When ordered W$_{0.5}$Mo$_{0.5}$S$_{2}$ [No. 187] (ε$_{biax}$ = +3% in the (0001) plane) is calculated with PBE+D3(BJ), the reciprocal of the direction-averaged inverse hole effective mass is 0.580 m0, the strain energy per atom is 26.37 meV atom⁻¹ and the average in-plane normal stress (+ tensile, − compressive) is 7.904 GPa. When In$_{2}$AgAu$_{2}$ [No. 156] (at a pressure of 2 GPa) is calculated with PBE+D3(BJ) (remark: doubtful), the density of states N(E) averaged over approximately E$_{F}$ ± 0.2 eV is 0.340 states/eV per atom. We ran WC on PbCuCoRe [No. 216] and found that its computed E$_{gap}$ is 0.00 eV. We ran DFT (PBEsol) on ordered MgS$_{0.5}$Se$_{0.5}$ [No. 156] and found that its computed smallest valence-to-conduction band gap at the same k-point is 2.621 eV. When Ta$_{4}$C$_{3}$N [No. 221] is calculated with DFT (PBE), the formation energy is -0.70 eV atom⁻¹. We ran r2SCAN+D3(BJ) on NaBaP$_{6}$ [No. 8] ([001]–[010] shear strain: +3.38%) and found that its density of states N(E) averaged over approximately E$_{F}$ ± 0.2 eV is 0.184 states/eV per atom. When Be4I5Br3 [P1] (at 1.5 GPa) is calculated with r2SCAN+rVV10, the computed smallest valence-to-conduction band gap at the same k-point is 4.401 eV. We ran DFT (PBEsol) on Si$_{2}$CGe [No. 156] (at a pressure of 16 GPa) and found that its volume is 12.8 Å³/atom. We ran DFT (PBEsol) on OsLiO$_{3}$ [No. 167] (ε$_{biax}$ = -1.5% in the (10$\bar{1}$0) plane) and found that its volume is 9.6 Å³/atom. When ordered W$_{0.5}$Mo$_{0.5}$ [No. 12] (uniaxial ε_[010] = +1.5%, ε$_{⊥}$ = 0) is calculated with EAM (force field), the strain energy per atom is 5.167 meV atom⁻¹ and the uniaxial normal stress (compression negative) is 6.880 GPa. When WP2 [C2/m] (+2% biaxial strain in the (100) plane) is calculated with DFT (PBE), the density of states N(E) averaged over approximately E$_{F}$ ± 0.2 eV is 0.273 states/eV per atom. Experimentally, AlGaO3 (alloy, R-3c) has a band gap of 6.45 eV (film, XPS energy-loss onset). We ran hybrid DFT (HSE06) on AlGaO$_{3}$ [No. 161] (uniaxial [1$\bar{1}$00] strain of -1%) and found that its computed smallest valence-to-conduction band gap at the same k-point is 5.898 eV.